Computed values

crystal; space group; measured; theory; calculated energy gap [eV]
spinel MoAg₂O₄; -; optical gap = 3.38 eV (the highest of five samples, the lowest being 3.30 eV, at an unstated temperature, by diffuse reflectance, on a powder); HSE06; 3.60
orthorhombic Cu₂AsSe₃; Fdd2, No. 43; -; r2SCAN; 0.00
tetragonal TaCu₂AgSe₄; P4̄2m, No. 111; -; DD-r2SCANH with spin-orbit coupling; 2.68
Hf3GaB3Bi2; P321; -; PBEsol; 0.00
tetragonal Ba₃₈O₃₉; I4/m, No. 87; -; HSE06; 0.00
trigonal MoWSe₂S₂; P3m1, No. 156; MoWSe2S2 (alloy, P63/mmc): optical gap = 1.74 eV (nanostructure, UV-Vis absorbance); HSE06; 1.37
orthorhombic InBaI₃; Pnma, No. 62; -; HSE06; 2.61
monoclinic IrGa₃O₆; P2₁/m, No. 11; -; r2SCAN; 0.90